crystal & space group & expt. & theory & result \\
\hline
A15 Cr3Ga & Pm-3n & - & r²SCANh & spin contribution to the Cr magnetic moment 3.33 μ_B \\
HgCr2Se4 & Fd-3m & ordered moment 3 μB (for Cr, 2 K, saturation magnetization per Cr ion) & rVV10 & spin contribution to the Cr magnetic moment 2.82 μ_B \\
mercury chromium sulfide & Fd$\bar{3}$m & ordered moment 2.71 μB (for Cr, 4.2 K) & optB86b-vdW & spin contribution to the Cr magnetic moment 2.70 μ_B \\
chromium(III) sulfate & R$\bar{3}$ & - & LAK & spin contribution to the Cr magnetic moment 2.44 μ_B \\
PdCrO2 & R-3m & ordered moment 2.2 μB (delafossite, single crystal, for Cr, 2 K, single-crystal neutron diffraction) & r2SCAN meta-GGA & spin contribution to the Cr magnetic moment 2.33 μ_B \\
chromia & R$\bar{3}$c & ordered moment 2.76 μB (for Cr, extrapolated to 0 K) & SCAN & spin contribution to the Cr magnetic moment 2.33 μ_B \\
Cr5B3 & I4/mcm & - & vdW-DF3-opt2 & spin contribution to the Cr magnetic moment 0.00 μ_B \\
rutile-type chromium dioxide & - & - & r2SCAN meta-GGA & spin contribution to the Cr magnetic moment 1.83 μ_B \\
1T-chromium ditelluride & - & - & revPBE & spin contribution to the Cr magnetic moment 2.67 μ_B \\
chrome carbide & Pnma & - & r²SCAN0 & spin contribution to the Cr magnetic moment 2.67 μ_B; spin contribution to the C magnetic moment 0.32 μ_B \\
CrSi & P213 & - & PBE0 & spin contribution to the Cr magnetic moment 2.96 μ_B \\
rock-salt CrN & Fm-3m & ordered moment 2.4 μB (for Cr, in the orthorhombic phase below the Néel point, by neutron diffraction) & HSE06+D3 & spin contribution to the Cr magnetic moment 2.40 μ_B \\